Simulation summary

With OFR2, we obtain for Au<sub>2</sub>V (P6/mmm) (constrained to the NbAu<sub>2</sub> lattice) (remark: doubtful: a missing or small moment may come from starting with too little spin, or none) a density of states within about 0.2 eV of the Fermi level of 0.729 states/eV per atom, a mean Fermi velocity of 3.026 10⁵ m/s and a largest spin moment on one atom of 0.002 μB.
With r2SCAN meta-GGA, we obtain for Au<sub>4</sub>Ge (I4/m) a density of 16.20 g/cm³, a mean distance to the nearest neighbour of 2.852 Å, a lattice constant a of 6.479 Å, a lattice constant c of 4.203 Å and a mean distance from the Ge site to its 12 nearest neighbours of 2.920 Å.
With DFT-LDA, we obtain for C<sub>28</sub>H<sub>26</sub>N<sub>4</sub>S<sub>4</sub> (P-1) a volume of 9.3 Å³ per atom. Measurements on C28H26N4S4 (P-1) find a volume of 10.55 Å³/atom (133 K, diffraction).
Calculations on NiTiCl<sub>6</sub> (P-31m) with r2SCAN+rVV10 yield a volume of 23.0 Å³ per atom.